Calculated properties

At the HSE level, the (010) surface of Pd3Au4Cu (C2/m) (8.0 Å film) (remark: doubtful: it includes the strain energy of another functional's geometry) shows a surface formation energy of 1.2 J m⁻².

At the r²SCAN level, TiSe2O6 (No. 14) shows a cell volume per atom of 14 Å^3/atom. In experiments on TiSe2O6 (P21/c), the volume is 13.75 Å³/atom (diffraction).

At the r2SCAN+D3(BJ) level, La3NOS2 (No. 12) shows a calculated bandgap of 2.2 eV.

At the TASK level, the (100) surface of Y5P4S (I4/m) (8.8 Å film) shows a calculated bandgap of 0.0 eV.

According to PBEsol+DMFT, Hf3FePt12 (P4/mmm) has a largest persistent d-electron local moment in the paramagnet of 3.132 μ_B and a largest instantaneous d-shell magnetic moment of 3.230 μ_B.

At the r2SCAN+D3(BJ) level, the (0001) Sr3IrN3 surface (No. 176) (13.1 Å film) shows a surface formation energy of 0.9 J m⁻².

At the HLE17 level, a 2D slab of SiP (silicon monophosphide) (No. 160) (2 layers) shows a conduction band minimum below the vacuum level of 5.2 eV.

At the LDA level, the (010) PtPdTe2Se2 surface (No. 14) (13.0 Å film) (remark: doubtful: it includes the strain energy of another functional's geometry) shows a surface formation energy of 0.7 J m⁻².

At the WC level, the (0001) Rh2Cu2Zn3 surface (No. 166) (18.1 Å film) (remark: doubtful: it includes the strain energy of another functional's geometry) shows a surface formation energy of 1.6 J m⁻².

At the r²SCAN level, Zn substituting for Sn in Ti3Sn (Pm-3m) (25% Zn) shows a density of states within about 0.4 eV of the Fermi energy of 1.271 states/eV per atom.

According to GGA-PBEsol, a neutral vacancy on the Br sublattice (V_Br) in Ag3BrI2 (No. 8) (30-atom cell, from the pure elements) has an E_form of 2.6 eV.

According to r²SCAN, NaIrPb2O6 (No. 146) has a cell length a of 5.668 Å and a length of lattice vector c of 14.66 Å.

According to vdW-DF3-opt2, the (110) Ca4PbTe5 surface (No. 139) (9.5 Å film) has a conduction band minimum below the vacuum level of 3.5 eV.

At the GGA-PBEsol level, the (010) surface of PbFe2HfO6 (Pmn21) (11.1 Å film) (remark: not the ground state) shows a density of states within about 0.2 eV of the Fermi energy of 0.541 states/eV per atom, a spin polarization near the Fermi level of -52.39 % and a maximum site-projected spin moment of 2.882 μ_B.

According to GGA-PBEsol, Fe5Pt5Pd2 (No. 12) has a cell volume per atom of 14 Å^3/atom.

According to r²SCAN, substitutional Ag on the Zn site (Ag_Zn) in MgHgZn2Se4 (No. 121) (1 in 8) has a cell length a of 5.814 Å, a length of lattice vector c of 12.01 Å, an average of the 4 shortest interatomic distances from the doping site of 2.603 Å and a change in average atomic volume of 0.864 %.

At the r²SCAN level, Zr2Ta3Ir (P63/mmc) shows a cell length a of 5.566 Å and a length of lattice vector c of 8.644 Å.

According to HSE, KGeCl3 (potassium trichlorogermanate) (No. 11) (remark: doubtful: two programs disagree under PBEsol) has a length of lattice vector c of 8.106 Å.

According to GGA-PBEsol, substitutional Ir on the Co site (Ir_Co) in TaCoAl5 (No. 123) (1 in 4) has a density of states within about 0.4 eV of the Fermi energy of 0.480 states/eV per atom.

According to r2SCAN+SOC, substitutional S on the Se site (S_Se) in Y3Sb2Se (No. 164) (1 in 4) has a density of states within about 0.4 eV of the Fermi energy of 0.293 states/eV per atom.

At the LDA level, TaMo3 (No. 71) shows a density of states within about 0.4 eV of the Fermi energy of 0.515 states/eV per atom.

At the r2SCAN+rVV10 level, substitutional Mn on the vanadium site (Mn_V) (site 1 of 4) in HfNbV2C4 (No. 160) (25% Mn) shows a density of states within about 0.4 eV of the Fermi energy of 0.371 states/eV per atom, a spin polarization near the Fermi level of -9.63 % and a maximum site-projected spin moment of 2.552 μ_B.

At the GAM level, Ru substituting for Cu in stannite Cu2CdSnSe4 (I-42m) (1 in 8) (remark: doubtful: it includes the strain energy of another functional's geometry) shows an energy of substitution of 2.2 eV.

At the r²SCAN level, substitutional Si on the Sb site (Si_Sb) (10-fold site) in RbKAuSb (No. 38) (1 in 8) shows a cell length a of 6.780 Å, a lattice parameter b of 10.70 Å, a length of lattice vector c of 7.894 Å, an average of the 2 shortest interatomic distances from the doping site of 2.395 Å and a change in average atomic volume of -0.885 %.